orthorhombic W2MoSi (space group No. 40) was studied in DFT-PBEsol, where its bulk resistivity at room temperature equals 14 μΩ·cm. Within MACE-MPA-0 (machine-learned potential), AgGaTe2O8 (space group C2/m) is found to have a formation energy from the elements of -1.0 eV atom⁻¹. 1T-SnSe2 (space group P-3m1) (at 2 GPa) was studied in DD-r2SCANH, where its computed direct band gap equals 1.885 eV. In experiments on SnSe2 (CdI2 type, P-3m1) at ambient pressure, the smallest direct gap is 1.97 eV (single crystal, 77 K, allowed direct transitions, optical absorption edge). Within DFT (r2SCAN), monoclinic Cs4MoWO4S4 (space group No. 5) is found to have a max. Γ phonon freq. (computed cell) of 900.7 cm⁻¹ and a ΔH_mix relative to Cs2MoO2S2 (C2/c) and Cs2WO2S2 (C2/c) of 0.026 meV atom⁻¹. trigonal NaAlS2 (space group No. 164) was studied in TASK, where its computed band gap equals 4.2 eV. Within DFT (r2SCAN), GaAl4BP6 (space group Cm) is found to have a lattice parameter along the a axis of 19.61 Å, a cell parameter along the b axis of 3.742 Å, a c-axis lattice parameter of 6.193 Å, a density ρ of 2.735 g/cm3, an average nearest-neighbor distance ⟨dNN⟩ of 2.239 Å and an interaxial angle β in the conventional cell of 90.10 degrees. Within hybrid DFT (HSE06), ZnSiAs2 (space group R3m) (remark: doubtful: it includes the strain energy of another functional's geometry) is found to have a formation energy from the elements of -0.2 eV atom⁻¹. In the lab, ZnSiAs2 (I-42d) shows a formation enthalpy of -92.9 kJ/mol, or -0.241 eV/atom. tetragonal Zn2SeTe (space group No. 122) was studied in PET-OMat-S (machine-learned potential), where its formation energy from the elements equals -0.6 eV atom⁻¹. trigonal Hf2P2Se (space group No. 164) was studied in GW (G0W0 from PBE), where its computed band gap equals 0.4 eV. MgRuSi2O6 (space group C2/m) was studied in DFT-PBEsol, where its mean atomic volume equals 10 Å³ per atom. 2H-SnS2 (space group P-3m1) was studied in rev-vdW-DF2, where its lowest zone-centre optic mode frequency (negative when imaginary) equals 194.2 cm⁻¹, its average lattice thermal conductivity at room temperature equals 9.543 W/(m K), its lattice thermal conductivity κ⊥ (normal to c) at room temperature equals 13.30 W/(m K) and its mean phonon thermal conductivity κph at room temperature, excluding phonon-isotope scattering equals 9.734 W/(m K). In experiments on SnS2 (P-3m1), the thermal conductivity is 3.45 W/(m K) (nanostructure, 16 nm, in the basal plane, 295 K, microfabricated thermoelectric measurement platform). Within DFT-PBEsol, Sc3Au2Rh (space group P4/mmm) (remark: without LO-TO splitting) is found to have a highest phonon wavenumber at q = 0 (without LO–TO splitting) of 256 cm⁻¹. tetragonal ZrRh2Au (space group No. 123) was studied in hybrid DFT (HSE06), where its Debye temperature from elastic wave velocities equals 363.7 K. Within r2SCAN+D3(BJ), rhombohedral Ca2GaAl (space group No. 160) (remark: doubtful: differences from other cells or methods may come from unequal k-meshes, smearings or other settings) is found to have a lowest zone-centre optic mode frequency (negative when imaginary) of 72.16 cm⁻¹. trigonal La2STeH2 (space group No. 164) was studied in DFT (r2SCAN), where its mean atomic volume equals 20 Å³ per atom. monoclinic Pt5Au (space group No. 10) was studied in hybrid DFT (HSE06), where its mean atomic volume equals 16 Å³ per atom. tetragonal KRbNa2Se2 (space group No. 99) was studied in hybrid DFT (HSE06), where its computed band gap equals 2.9 eV. rhombohedral LaLu3O6 (space group No. 146) (in the LaY3O6 lattice) was studied in DFT (r2SCAN), where its average nearest-neighbor distance ⟨dNN⟩ equals 2.246 Å and its avg. NN distance at the Lu site (6 neighbors) equals 2.280 Å. hexagonal TiMoInC (space group No. 186) was studied in LAK, where its mean density of states in a window of roughly ±0.2 eV centred on EF equals 0.397 states/eV per atom. trigonal CsSrGaCl6 (space group No. 149) was studied in MS-B86bl, where its mean atomic volume equals 38 Å³ per atom. monoclinic K6Hg3O (space group No. 12) (at 2 GPa) was studied in WC, where its mean atomic volume equals 27 Å³ per atom. Within MS-B86bl, Zr2CrAu (space group Fm-3m) (on the lattice of Zr2MoAu) is found to have a mean density of states in a window of roughly ±0.2 eV centred on EF of 0.934 states/eV per atom, an average Fermi velocity of 3.408 10⁵ m/s, a spin polarization P close to the Fermi level of -14.37 % and a highest spin magnetic moment among all atomic sites of 3.170 Bohr magnetons. Within PET-OMAD-S (machine-learned potential), orthorhombic NbMoN (space group No. 31) is found to have a mean atomic volume of 12 Å³ per atom. rhombohedral Pt2Cd2SSe3 (space group No. 160) was studied in SevenNet-l3i5 (machine-learned potential), where its lowest zone-centre optic mode frequency (negative when imaginary) equals -55.36 cm⁻¹. triclinic PbBiVO5 (space group No. 2) (under uniaxial strain of -1.5% in the [001] direction) was studied in DFT (r2SCAN), where its mean atomic volume equals 16 Å³ per atom. Within PET-OMat-S (machine-learned potential), Fe2Pt3Co (space group C2/m) is found to have a lowest zone-centre optic mode frequency (negative when imaginary) of 84.01 cm⁻¹. cubic Co4FeNi3 (space group No. 229) was studied in hybrid DFT (HSE06), where its computed band gap equals 0.0 eV. Within DFT-PBEsol, Na3HF2 (space group Immm) (+1.6% uniaxial strain along [001]) is found to have a low-frequency dielectric constant of 7. Within hybrid DFT (HSE06), Al4NAs2P (space group I-4) is found to have a me* of 0.24 m0. rhombohedral InBiO2 (space group No. 166) was studied in SG4, where its computed band gap equals 0.0 eV. Within SOGGA, orthorhombic Hg3BeSeTe3 (space group No. 25) is found to have a Hill-averaged shear modulus GH of 17.54 GPa, a Young's modulus E in the Hill approximation of 47.02 GPa, a Poisson's ratio (Voigt–Reuss–Hill average) of 0.340, a longitudinal sound speed in the polycrystalline material of 3.087 km/s, a S-wave velocity of the polycrystalline material of 1.519 km/s and a Debye temperature from elastic wave velocities of 164.7 K. Within hybrid DFT (HSE06), orthorhombic HfZr2GeO8 (space group No. 35) (in the HfTi2GeO8 lattice) is found to have a computed direct band gap of 4.557 eV.